{"compound": "MoCrV2", "space_group": "P4/mmm", "system": "in the unit cell of V2CrMn", "method": "rSCAN", "density of states within about 0.2 eV of the Fermi energy [states/eV per atom]": 0.639, "average v_F [10⁵ m/s]": 6.465, "largest local spin magnetic moment μ_spin [μ_B]": 0.000}
{"compound": "Ga2Au3", "space_group": "P-3m1", "method": "DFT-PBEsol", "density of states within about 0.2 eV of the Fermi energy [states/eV per atom]": 0.296}
{"compound": "RuWTi2N4", "space_group": "P-6m2", "method": "LAK", "density of states within about 0.2 eV of the Fermi energy [states/eV per atom]": 0.529}
{"compound": "SnGa3Co4", "space_group": "P4/mmm", "system": "+1.5% uniaxial deformation along [100]", "method": "DFT-PBEsol", "density of states within about 0.2 eV of the Fermi energy [states/eV per atom]": 0.705, "strain energy per atom [meV per atom]": 1.500, "tension-positive uniaxial stress [GPa]": 2.016}
{"compound": "AuPd6Fe", "space_group": "P4/mmm", "system": "in the unit cell of FePd6Ni", "method": "DFT-PBEsol", "density of states within about 0.2 eV of the Fermi energy [states/eV per atom]": 0.931, "DOS spin polarization near E_F [%]": -24.05, "largest local spin magnetic moment μ_spin [μ_B]": 3.256}
{"compound": "TaHfF6", "space_group": "Fm-3m", "method": "DFT-PBEsol", "remark": "doubtful: a missing or small moment may come from starting with too little spin, or none", "density of states within about 0.2 eV of the Fermi energy [states/eV per atom]": 1.007}
{"compound": "B19 PtV", "system": "+1.2% uniaxial deformation along [100]", "method": "TM", "remark": "doubtful: the average over energy may be far from the value at the Fermi level itself, and can even change the other way", "density of states within about 0.2 eV of the Fermi energy [states/eV per atom]": 1.005}
{"compound": "Au2MnCd", "space_group": "Fm-3m", "method": "TM", "density of states within about 0.2 eV of the Fermi energy [states/eV per atom]": 0.416, "average v_F [10⁵ m/s]": 8.701, "DOS spin polarization near E_F [%]": -32.27, "largest local spin magnetic moment μ_spin [μ_B]": 3.990}
{"compound": "GaCu2AgSe4", "space_group": "I-42m", "method": "DFT-PBEsol", "density of states within about 0.2 eV of the Fermi energy [states/eV per atom]": 0.633}
{"compound": "Ga2CuNiZn4", "space_group": "P4/mmm", "method": "DFT (LDA)", "remark": "doubtful", "density of states within about 0.2 eV of the Fermi energy [states/eV per atom]": 0.303}
{"compound": "Ga4PtIrSr2", "space_group": "Amm2", "system": "biaxially strained by +1.5% in the (001) plane", "method": "MS-PBEl", "density of states within about 0.2 eV of the Fermi energy [states/eV per atom]": 0.413}
{"compound": "YIr2In", "space_group": "P63/mmc", "system": "+1.5% uniaxial strain along [1-100]", "method": "MS-B86bl", "remark": "doubtful: the average over energy may be far from the value at the Fermi level itself, and can even change the other way", "density of states within about 0.2 eV of the Fermi energy [states/eV per atom]": 1.003}
{"compound": "Ag5Si", "space_group": "P-62m", "method": "SCAN", "density of states within about 0.2 eV of the Fermi energy [states/eV per atom]": 0.337}
{"compound": "Ga2Cr5Ti", "space_group": "P-4m2", "system": "+3% uniaxial deformation along [100]", "method": "hybrid DFT (HSE06)", "density of states within about 0.2 eV of the Fermi energy [states/eV per atom]": 0.373}
{"compound": "iridium diboride (IrB2)", "space_group": "Pmmn", "system": "pressure: 20 GPa", "method": "optB88-vdW", "density of states within about 0.2 eV of the Fermi energy [states/eV per atom]": 0.258}
{"compound": "CaCu3Te4", "space_group": "P-43m", "method": "DFT (r2SCAN)", "density of states within about 0.2 eV of the Fermi energy [states/eV per atom]": 0.807}
{"compound": "ZnCs2Cl3F2", "space_group": "Amm2", "method": "DFT-PBEsol", "density of states within about 0.2 eV of the Fermi energy [states/eV per atom]": 0.894}
{"compound": "Cu4Pt5Mo", "space_group": "P4/mmm", "system": "biaxially strained by +1% in the (001) plane", "method": "DFT (LDA)", "density of states within about 0.2 eV of the Fermi energy [states/eV per atom]": 0.792}
{"compound": "Pt5Fe", "space_group": "C2/m", "method": "MS-PBEl", "density of states within about 0.2 eV of the Fermi energy [states/eV per atom]": 0.947, "DOS spin polarization near E_F [%]": -4.25, "largest local spin magnetic moment μ_spin [μ_B]": 3.356}
{"compound": "Ge6Si3C", "space_group": "R3m", "system": "-1.2% biaxial strain in the (0001) plane", "method": "DFT (r2SCAN)", "density of states within about 0.2 eV of the Fermi energy [states/eV per atom]": 0.050, "strain energy per atom [meV per atom]": 3.869, "average of the two in-plane principal stresses (tension taken as positive) [GPa]": -2.593}
{"compound": "PdLa2As2", "space_group": "P63/mmc", "system": "pressure: 1.5 GPa", "method": "WC", "density of states within about 0.2 eV of the Fermi energy [states/eV per atom]": 0.234}
{"compound": "L10 NiPt", "space_group": "P4/mmm", "system": "+4.5% shear strain between [001] and [100]", "method": "LDA (VWN)", "density of states within about 0.2 eV of the Fermi energy [states/eV per atom]": 1.772, "average v_F [10⁵ m/s]": 2.867, "DOS spin polarization near E_F [%]": -31.82, "largest local spin magnetic moment μ_spin [μ_B]": 0.584, "measured": "unstrained Ni0.5Pt0.5 (alloy, Fm-3m): ordered moment = 0.28 μB (for Ni, magnetic diffuse neutron scattering)"}
{"compound": "ReV", "space_group": "Imma", "system": "in the unit cell of VCr", "method": "DFT (LDA)", "density of states within about 0.2 eV of the Fermi energy [states/eV per atom]": 0.499, "average v_F [10⁵ m/s]": 6.798}
{"compound": "InAuNi4", "space_group": "C2/m", "system": "pressure: 5 GPa", "method": "DFT (r2SCAN)", "density of states within about 0.2 eV of the Fermi energy [states/eV per atom]": 1.131}